With MACE-MPA-0 (machine-learned potential), we obtain for TiAlO3 (R-3) (remark: without LO-TO splitting) a highest phonon wavenumber at q = 0 (without LO–TO splitting) of 693 cm^-1.

With GGA-PBEsol, we obtain for HfSrO3 (No. 63) (+1% (001) biaxial strain) (remark: without LO-TO splitting) a highest phonon wavenumber at q = 0 (without LO–TO splitting) of 801 cm^-1.

With CAM-B3LYP, we obtain for MgSr2BaSi2O8 (No. 164) (constrained to the BaCa2MgSi2O8 lattice) (remark: without LO-TO splitting) a highest phonon wavenumber at q = 0 (without LO–TO splitting) of 1076 cm^-1.

Calculations on ZnAu2SiS4 (No. 31) (-3.6% biaxial (001) strain at constant perpendicular cell length) with HSE (remark: without LO-TO splitting) yield a highest phonon wavenumber at q = 0 (without LO–TO splitting) of 536 cm^-1.

Calculations on CaCdGe (P4/nmm) (on the lattice of CaMgGe) with r²SCAN (remark: without LO-TO splitting) yield a highest phonon wavenumber at q = 0 (without LO–TO splitting) of 190 cm^-1.

With GGA-PBEsol, we obtain for PbSiO4 (No. 17) (remark: without LO-TO splitting) a highest phonon wavenumber at q = 0 (without LO–TO splitting) of 1021 cm^-1.

Calculations on MgCdPd3Si (R3m) (+1.6% uniaxial strain along [1-100]) with GGA-PBEsol (remark: without LO-TO splitting) yield a highest phonon wavenumber at q = 0 (without LO–TO splitting) of 364 cm^-1.

With MACE-MPA-0 (machine-learned potential), we obtain for Al2NiRh (No. 8) (remark: without LO-TO splitting) a highest phonon wavenumber at q = 0 (without LO–TO splitting) of 330 cm^-1.

With PBE0, we obtain for RbBrCl2 (R-3m) (remark: without LO-TO splitting) a highest phonon wavenumber at q = 0 (without LO–TO splitting) of 283 cm^-1.

With HSE12s, we obtain for CrVB2 (No. 38) (at 10 GPa) (remark: without LO-TO splitting) a highest phonon wavenumber at q = 0 (without LO–TO splitting) of 841 cm^-1.

Calculations on CrB-type YGe (Cmcm) (+1.6% biaxial strain in the (001) plane, other dimensions held) with PET-OMAD-S (machine-learned potential) (remark: without LO-TO splitting) yield a highest phonon wavenumber at q = 0 (without LO–TO splitting) of 199 cm^-1.

Calculations on Zn4Pt2Ba (No. 139) with MACE-MPA-0 (machine-learned potential) (remark: without LO-TO splitting) yield a highest phonon wavenumber at q = 0 (without LO–TO splitting) of 192 cm^-1.

With GGA-PBEsol, we obtain for α′-Ag3In (Pm-3m) (+5.4% shear strain between [110] and [001]) (remark: without LO-TO splitting) a highest phonon wavenumber at q = 0 (without LO–TO splitting) of 165 cm^-1.

With r²SCAN, we obtain for ordered Cd0.5Zn0.5Se (No. 186) (remark: without LO-TO splitting) a highest phonon wavenumber at q = 0 (without LO–TO splitting) of 233 cm^-1.

Calculations on HfCl3Br (Pmn21) with HSE06+D3(BJ) (remark: without LO-TO splitting) yield a highest phonon wavenumber at q = 0 (without LO–TO splitting) of 395 cm^-1.

With GAM, we obtain for CrO2 (Fm-3m) (on the lattice of WO2) (remark: without LO-TO splitting) a highest phonon wavenumber at q = 0 (without LO–TO splitting) of 437 cm^-1. When unstrained CrO2 (P42/mnm) is measured, the highest zone-centre phonon is 682 cm⁻¹ (polarized Raman spectroscopy).